Simulation summary

rock-salt LiCl [Fm-3m]
functional: optB86b-vdW
volume per atom: 16.5 A^3/atom
experiment: volume 17.00 Å³/atom (diffraction)

Sc2YAlN4 [Pmmm], at 5 GPa
functional: rSCAN
computed band-gap energy: 0.57 eV

InAlP2 [P-4m2], +0.5% uniaxial strain along [001]
functional: PBEsol+D3(BJ)
volume per atom: 22.6 A^3/atom

MoHfO5 [C2], at 2 GPa
functional: PET-MAD-S 1.6 (machine-learned potential)
volume per atom: 12.1 A^3/atom

ZrSnO3 [R3m]
functional: SevenNet-l3i5 (machine-learned potential)
volume per atom: 15.3 A^3/atom

MoWTa [Amm2]
functional: MS2
remark: doubtful: it includes the strain energy of another functional's geometry
heat of formation: -0.11 eV per atom

ZnMg6S7 [R-3m]
functional: PBE
unit cell dimension a: 3.687 angstrom
unit-cell edge length c: 63.16 angstrom
crystal density: 2.918 g/cm³
mean nearest-neighbour distance: 2.602 angstrom
min. S–1NN distance: 2.571 angstrom
largest S–ligand distance in the first coordination shell: 2.619 angstrom

TaScBa2O6 [P4/mmm]
functional: PBE0
computed band-gap energy: 3.03 eV
experiment: TaScBa2O6 (Fm-3m): band gap 4.66 eV (powder, diffuse reflectance)

Hf2Si3CGe4 [R3m]
functional: PET-MAD-S 1.6 (machine-learned potential)
volume per atom: 17.8 A^3/atom

ordered W0.5Mo0.5 [Cmmm], -0.8% uniaxial strain along [001]
functional: AM05
density of states N(E) averaged over approximately EF ± 0.2 eV: 0.530 states/eV per atom
Fermi velocity averaged over the Fermi surface: 7.860 10⁵ m/s
strain energy per atom: 1.099 meV atom⁻¹
tension-positive uniaxial stress: -2.941 GPa

WTa2 [Fmmm], +0.75% uniaxial strain along [100]
functional: PBEsol
unit cell dimension a: 3.245 angstrom
lattice parameter b: 4.602 angstrom
unit-cell edge length c: 13.59 angstrom
crystal density: 17.86 g/cm³
mean nearest-neighbour distance: 2.753 angstrom
min. W–1NN distance: 2.753 angstrom

ordered In0.75Ga0.25N [Pm], -0.8% uniaxial strain along [010]
functional: GFN1-xTB (tight binding)
strain energy per atom: 0.431 meV atom⁻¹
tension-positive uniaxial stress: -0.742 GPa

ordered W0.75Mo0.25SSe [P3m1], -3% biaxial strain in the (0001) plane
functional: GFN1-xTB (tight binding)
effective mass of electrons: 0.84 mₑ

ordered In0.5Al0.5As0.5Sb0.5 [R3m], on the lattice of GaAlAsSb
functional: PBE
remark: without LO-TO splitting
maximum zone-center phonon frequency (no LO-TO splitting): 328 cm-1

SiP2O7 [P21/c]
functional: MACE-MPA-0+D3(BJ) (machine-learned potential)
volume per atom: 9.6 A^3/atom
experiment: SiP2O7 (P63): volume 11.48 Å³/atom (diffraction)

Ru2GaP [P21]
functional: PBEsol
min. Ru–1NN distance: 2.299 angstrom
largest Ru–ligand distance in the first coordination shell: 2.527 angstrom

CrZr2B2 [P4/mbm], spins ferromagnetic
functional: SCAN
density of states N(E) averaged over approximately EF ± 0.2 eV: 0.622 states/eV per atom
electron spin polarization in an energy window around EF: -67.38 %
maximum site-projected spin moment: 2.012 Bohr magnetons

Hf5ZrN6 [C2/m]
functional: r2SCAN
volume per atom: 11.6 A^3/atom

antiperovskite PbCa3O [Pm-3m]
functional: SevenNet-0 (machine-learned potential)
heat of formation: -1.57 eV per atom

GaIn2P3 [Imm2], -0.8% uniaxial strain along [010]
functional: PBEsol
frequency of the lowest Γ-point optical mode (negative values denote imaginary frequencies): 66.50 cm-1

zinc blende ZnS, +1.5% shear strain between [110] and [001]
functional: PBEsol
strain energy per atom: 0.649 meV atom⁻¹
shear stress σs: 0.735 GPa

LaIn3 [Pm-3m]
functional: WC
remark: doubtful
Fermi velocity averaged over the Fermi surface: 5.842 10⁵ m/s

AlYO3 [R-3c]
functional: PBEsol+D3(BJ)-ATM
computed direct band gap: 5.123 eV

Ti2SrPbO6 [P4mm], +1.5% uniaxial strain along [110]
functional: PBE
unit cell dimension a: 3.952 angstrom
crystal density: 6.413 g/cm³
mean nearest-neighbour distance: 2.056 angstrom
min. Ti–1NN distance: 1.813 angstrom
largest Ti–ligand distance in the first coordination shell: 1.989 angstrom

Hf8O13 [R-3]
functional: MACE-MPA-0 (machine-learned potential)
Hill-averaged shear modulus GH: 33.15 GPa
VRH-averaged elastic modulus E: 92.76 GPa
elastic stiffness coefficient c11: 193.5 GPa
elastic stiffness coefficient c12: 123.9 GPa
elastic stiffness coefficient c13: 140.1 GPa
elastic stiffness coefficient c33: 185.0 GPa

Ag2WZrS4 [P3m1], at 0.5 GPa
functional: r2SCAN+rVV10
computed band-gap energy: 0.00 eV

SnZnS2 [P4mm]
functional: vdW-DF-cx
computed band-gap energy: 0.00 eV

ZrFe2SrO6 [P4/mmm], at 16 GPa
functional: LDA
magnetic moment per atom: 0.28 μ_B/atom

InAg2 [P6_3/mmc]
functional: PBEsol
density of states N(E) averaged over approximately EF ± 0.2 eV: 0.257 states/eV per atom

TiSiC2 [P6_3mc], +3% uniaxial strain along [0001]
functional: PET-OMat-S (machine-learned potential)
volume per atom: 12.1 A^3/atom

Mg6ZnO7 [R-3m], -2.25% biaxial strain in the (10-10) plane, other dimensions held
functional: rigid-ion Morse (force field)
strain energy per atom: 13.24 meV atom⁻¹
mean biaxial stress (tension positive): -10.56 GPa

Zr6Ni16SiAs6 [Fm-3m]
functional: PBE
maximum site-projected spin moment: 0.000 Bohr magnetons